Calculated properties

[DFT-r2SCAN] monoclinic LiGdHfO4 in P2/c, #13: enthalpy of formation = -3.38 eV per atom
[r²SCAN+rVV10] triclinic Pd2O(SO4) in P-1, #2: net magnetic moment μ = 0.00 Bohr magnetons per atom
[r²SCAN+rVV10] NbVO4F2 in P-1, no spin: computed VBM–CBM gap = 1.66 eV
[G0W0 from HSE06] Ni4AlGeO8 in R3m, start: HSE06: bandgap from single-shot GW on top of HSE06 = 2.52 eV, minimum direct quasiparticle gap within a single spin channel (G_0W_0, HSE06 starting point) = 2.69 eV, exchange splitting of the conduction band minimum from G0W0 on top of HSE06 = 1.43 eV, valence band edge spin splitting (HSE06+G0W0) = 0.50 eV
[r²SCAN+rVV10] monoclinic Bi2SO5 in Pc, #7: theoretical density = 7.96 g/cc, decomposition energy (negative if stable) = 13 meV atom⁻¹, cohesion energy = 4.27 eV per atom
[r²SCAN+rVV10] monoclinic Mo2SiO7 in C2, #5: enthalpy of formation = -2.26 eV per atom
[DFT-r2SCAN] cubic LuRu in Pm-3m, #221: enthalpy of formation = -0.45 eV per atom
[r²SCAN+rVV10] trigonal FeSc2TaS6 in P-31m, #162: enthalpy of formation = -1.53 eV per atom
[r²SCAN+U] T′-phase neodymium cuprate: average volume per atom = 13.7 Å³/atom [experimental value: volume = 13.53 Å³/atom (diffraction)]
[DFT-r2SCAN] cubic MnOs in Pm-3m, #221: average volume per atom = 13.4 Å³/atom
[r²SCAN+U] monoclinic Ca2NiMoO6 in P2_1/c, #14: maximum on-site magnetic moment = 1.69 Bohr magnetons, saturation magnetic polarisation Js = 0.00 T, energy change from FM to the most stable non-FM ordering = -15 meV per magnetic atom
[DFT-r2SCAN] monoclinic Ag2MgO2 in P2_1/c, #14: enthalpy of formation = -1.24 eV per atom
[DFT-r2SCAN] orthorhombic ZrNbAl in Pmm2, #25: net magnetic moment μ = 0.00 Bohr magnetons per atom
[r²SCAN+DMFT at 600 K, paramagnetic] triclinic Mn2F5 in P-1, #2, double counting: following, bands: r2scan, kelvin: 600: paramagnetic bandgap Eg calculated with DMFT = 3.5 eV, largest long-time local moment (z component, paramagnetic DMFT) = 4.90 Bohr magnetons, largest equal-time local moment ⟨m_z²⟩^(1/2) from dynamical mean-field theory (DMFT) = 4.91 Bohr magnetons
[DFT-r2SCAN] trigonal Mn2Cu3Ga in P-3m1, #164: enthalpy of formation = -0.09 eV per atom
[HSE06+D3] trigonal ordered CuTe0.2S0.8 in P-3m1, #164: maximum on-site magnetic moment = 0.07 Bohr magnetons, saturation magnetic polarisation Js = 0.01 T
[DFT-r2SCAN] V3Fe3Sn4 in P3m1: enthalpy of formation = -0.03 eV per atom
[r²SCAN+DMFT at 600 K with a fixed double counting, paramagnetic] hexagonal V2AsSe in P-6m2, #187, double counting: fixed, bands: r2scan, kelvin: 600: Eg (DMFT, paramagnetic) = 0.0 eV, largest long-time local moment (z component, paramagnetic DMFT) = 2.25 Bohr magnetons, largest equal-time local moment ⟨m_z²⟩^(1/2) from dynamical mean-field theory (DMFT) = 2.64 Bohr magnetons
[DFT-r2SCAN] CuHfVO5 in P21/c: theoretical density = 5.90 g/cc, decomposition energy (negative if stable) = 85 meV atom⁻¹, cohesion energy = 6.19 eV per atom
[DFT-r2SCAN] monoclinic CaLa3Mg5 in Pm, #6: average volume per atom = 29.8 Å³/atom
[r²SCAN+U+rVV10] monoclinic PrCu3ScTc3O12 in P2/c, #13: G = 101 GPa, Young's modulus = 264 GPa
[r²SCAN+U] orthorhombic potassium ferrite in Pnnm, #58: maximum on-site magnetic moment = 3.71 Bohr magnetons, saturation magnetic polarisation Js = 0.00 T, energy change from FM to the most stable non-FM ordering = -308.5 meV per magnetic atom [experimental value: KFeO2 (Pbca): ordered moment = 3.91 μB (for Fe, neutron powder diffraction)]
[DFT-r2SCAN] tetragonal Ti2Fe3IrSi2 in I-42d, #122: theoretical density = 8.80 g/cc, cohesion energy = 5.57 eV per atom
[DFT-r2SCAN] tetragonal MnHfF8 in P4_2/mmc, #131 (remark: the crystal is unstable): reaction energy for F2 evolution = 2.21 eV per molecule
[DFT-r2SCAN] rhombohedral Co2Ni6Cu2H5 in R-3m, #166: theoretical density = 8.47 g/cc, decomposition energy (negative if stable) = 46 meV atom⁻¹, cohesion energy = 3.76 eV per atom, N(EF) = 0.50 per eV per atom
[DFT-r2SCAN] cubic TaTcSb in F-43m, #216: average volume per atom = 20.0 Å³/atom
[r²SCAN+rVV10] cubic CuTa2Se4 in F-43m, #216: theoretical density = 8.42 g/cc, cohesion energy = 5.19 eV per atom, N(EF) = 0.223 per eV per atom
[r²SCAN+rVV10] Rb2HgP in R-3m, (0001) surface: valence band maximum below the vacuum level = 4.12 eV
[DFT-r2SCAN] cubic Ti3FeCo2N in Fd-3m, #227: net magnetic moment μ = 0.61 Bohr magnetons per atom
[r²SCAN+rVV10] monoclinic TiMo6Te6 in C2/m, #12: maximum on-site magnetic moment = 1.26 Bohr magnetons, saturation magnetic polarisation Js = 0.00 T, absolute spin polarisation at the Fermi level = 0.00 %, energy change from FM to the most stable non-FM ordering = -5 meV per magnetic atom
[r²SCAN+U+rVV10] orthorhombic TiW2O7 in Cmmm, #65: theoretical density = 6.97 g/cc, decomposition energy (negative if stable) = 201 meV atom⁻¹, N(EF) = 0.10 per eV per atom
[HSE06 with spin-orbit coupling] orthorhombic K4Na2Hg3PbSn2 in Cmcm, #63: difference between the direct and fundamental band gaps (HSE06+SOC) = 0.15 eV, Eg(HSE06) − Eg(HSE06+SOC) = -0.46 eV, HSE06 gap w/o SOC = 0.00 eV